{"compound": "GaAlN₂", "space_group": "Pmc2₁", "system": "gap: HSE06, wavelength: 589, thickness: 500", "method": "r2SCAN with independent particles and HSE06's gap, at long wavelengths", "static refractive index in the independent-particle approximation": 2.10, "zero-frequency birefringence at the independent-particle level": 0.031}
{"compound": "WS2", "space_group": "P-62c", "system": "gap: HSE06, wavelength: 589, thickness: 500", "method": "r2SCAN+rVV10 with independent particles and HSE06's gap, at long wavelengths", "static refractive index in the independent-particle approximation": 3.18, "zero-frequency birefringence at the independent-particle level": 0.702, "measured": "WS2 (P63/mmc): size of the birefringence 1.31 (roughly, optically negative, for light of 1,550 nm, by spectroscopic ellipsometry, on exfoliated multilayer flakes); WS2 (layered, uniaxial, P63/mmc): refractive index 2.44 (at 1550 nm, along c, spectroscopic ellipsometry)"}
{"compound": "LiLuMg₁₂Se₁₃S", "space_group": "P3m1", "system": "gap: G0W0, wavelength: 589, thickness: 500", "method": "r2SCAN with independent particles and G0W0's gap, at long wavelengths", "static refractive index in the independent-particle approximation": 2.29, "zero-frequency birefringence at the independent-particle level": 0.001}
{"compound": "TiVO₃", "space_group": "R-3", "system": "gap: own, wavelength: 589, thickness: 500", "method": "r2SCAN+U with independent particles and r2SCAN+U's gap, at long wavelengths", "static refractive index in the independent-particle approximation": 3.07, "zero-frequency birefringence at the independent-particle level": 0.173}
{"compound": "AlBO₃", "space_group": "P2₁/c", "system": "gap: HSE06, wavelength: 455, thickness: 500", "method": "r2SCAN with independent particles and HSE06's gap, at long wavelengths", "static refractive index in the independent-particle approximation": 1.70, "zero-frequency birefringence at the independent-particle level": 0.023}
{"compound": "FeGaRh₂O₆", "space_group": "R3", "method": "r2SCAN+U with independent particles and r2SCAN+U's gap, at long wavelengths", "static refractive index in the independent-particle approximation": 2.97}
{"compound": "CaO₂", "space_group": "I4/mmm", "system": "gap: own, wavelength: 589, thickness: 500", "method": "r2SCAN with independent particles and r2SCANh's gap, at long wavelengths", "static refractive index in the independent-particle approximation": 1.78, "zero-frequency birefringence at the independent-particle level": 0.158, "measured": "refractive index 1.895 (tetragonal, at 589 nm)"}
{"compound": "Ag₇HgZrNb₇O₂₄", "space_group": "R3", "system": "gap: HSE06, wavelength: 589, thickness: 500", "method": "r2SCAN with independent particles and HSE06's gap, at long wavelengths", "static refractive index in the independent-particle approximation": 2.32, "zero-frequency birefringence at the independent-particle level": 0.085}